| compound | symmetry | system | theory | remark | result | experiment |
|---|---|---|---|---|---|---|
| FeMn2Pt | Pmmm | - | DFT (PBEsol) | not the ground state; doubtful | enthalpy of formation -0.08 eV/atom | - |
| Ca2ZrSnO6 | P4/mmm | - | MACE-MPA-0 (machine-learned potential) | - | V/N 13.9 Å³/atom | - |
| monoclinic HfSn3O8 | P2 | - | r2SCAN meta-GGA | doubtful: it includes the strain energy of another functional's geometry | enthalpy of formation -2.41 eV/atom | - |
| trigonal Ga2AlN3 | P3m1 | +2% isotropic strain within the (11-20) plane | HSE06@PBE | - | calculated energy band gap 3.37 eV | Ga2AlN3 (alloy, P63mc): band gap 4.09 eV (film, photoluminescence peak) |
| monoclinic HfZr2WC4 | Cm | ε = +1% along [001], all other strain components zero | DFT (PBEsol) | - | mean density of states in a window of roughly ±0.2 eV centred on EF 0.299 states/eV per atom; strain energy Es 1.776 meV/atom; uniaxial normal stress (compression negative) 5.195 GPa | - |
| trigonal YAlN2 | P3m1 | - | HSE06@PBE | - | calculated energy band gap 3.04 eV | - |
| monoclinic ordered Mg0.25Cd0.125Zn0.625O | Cm | +1% isotropic strain within the (001) plane | r2SCAN meta-GGA | - | V/N 12.5 Å³/atom | - |
| tetragonal CrN | I4/mmm | -1.2% isotropic strain within the (100) plane | MACE-MPA-0 (machine-learned potential) | - | V/N 8.6 Å³/atom | unstrained CrN (Fm-3m): volume 8.92 Å³/atom (diffraction) |